DFT results

According to HISS, B19′ NiTi (uniaxial strain ∥ [100]: -2%) has a V/N of 13.1 Å³/atom. As measured, unstrained NiTi (P21/m) has a volume of 13.68 Å³/atom (diffraction).
According to PBEsol, NiAuSn4 [No. 123] has a V/N of 22.3 Å³/atom.
At the PBEsol level, MnZn3Te4 [No. 111] shows a formation enthalpy of -0.28 eV atom⁻¹.
At the HSE06 level, MgZn4Se2Te3 [No. 160] shows a V/N of 27.5 Å³/atom.
At the PBEsol level, ZrAuCuZn [F-43m] (remark: without LO-TO splitting) shows a highest optical phonon frequency at Γ of 190 cm⁻¹.
According to HSE06, Ag2HgSiS3Se [No. 8] has a lowest optical phonon frequency at Γ (imaginary shown as negative) of 26.47 cm⁻¹.
At the PBEsol level, Sc2PbSnO6 [R3] shows a Debye temperature derived from elastic moduli of 426.7 K.
At the PBEsol level, NiCuSn [No. 139] (remark: without LO-TO splitting) shows a highest optical phonon frequency at Γ of 236 cm⁻¹.
According to PBEsol, AgZn2Al [No. 119] has a calculated band-gap energy of 0.00 eV.
At the PBEsol level, HfSiC2 [No. 31] shows a V/N of 11.2 Å³/atom.
At the r2SCAN level, CdHg4SSe4 [I-4m2] shows a V/N of 28.7 Å³/atom.
According to rVV10, Zr3S3SeTe2 [Cm] (-1.5% biaxial strain in the (001) plane) has a calculated band-gap energy of 0.23 eV.
According to PBEsol, LaAg2InO4 [P-3m1] has a bulk modulus K of 105 GPa.
At the HSE06 level, tetragonal copper nitroprusside (FeCuC5N6O) (biaxially strained by -2.4% in the (001) plane) (remark: doubtful: two programs disagree under PBEsol) shows a shortest N nearest-neighbour distance of 1.112 angstrom.
According to MACE-MPA-0 (machine-learned potential), ZrPd2Zn3 [No. 99] has a formation enthalpy of -0.45 eV atom⁻¹.
According to LDA, Ni6In5Sn [No. 155] has a density of states within about 0.4 eV of the Fermi energy of 0.552 states/eV per atom.
At the HSE06+BSE level, InGaO3 [R3c] (-0.75% biaxial strain in the (0001) plane) shows a BSE refractive index at 589 nm of 2.092.
According to TASK, WCo [No. 51] (biaxially strained by -0.75% in the (001) plane) has a density of states within about 0.2 eV of the Fermi energy of 0.799 states/eV per atom and a mean Fermi velocity ⟨v_F⟩ of 4.133 10⁵ m/s.
At the PET-OMat-S (machine-learned potential) level, MgPt2Ga [No. 123] shows a formation enthalpy of -0.75 eV atom⁻¹.
At the r2SCAN level, AgAlO2 [No. 122] shows a formation enthalpy of -2.10 eV atom⁻¹.
At the PBEsol+D3 level, SiP [No. 164] (remark: doubtful: the gap is so narrow that the bands may be crossed or inverted) shows a calculated minimum direct band gap of 1.835 eV. As measured, SiP (Cmc21) has a band gap of 1.71 eV.
At the PET-OMAD-S (machine-learned potential) level, In6NP2As3 [No. 156] shows a C44 of 23.50 GPa, a polycrystalline Poisson's ratio ν (Hill average) of 0.316, an empirical Vickers hardness estimate of 3.975 GPa, a polycrystalline P-wave velocity of 4.226 km/s, a transverse sound velocity v_t of the polycrystalline aggregate of 2.194 km/s and a Debye temperature derived from elastic moduli of 249.9 K.
According to PBEsol, YZr2N3 [P-3m1] has a lowest optical phonon frequency at Γ (imaginary shown as negative) of 144.2 cm⁻¹.
According to PBEsol, Ti2Au2C [No. 166] has a bulk modulus K of 169 GPa.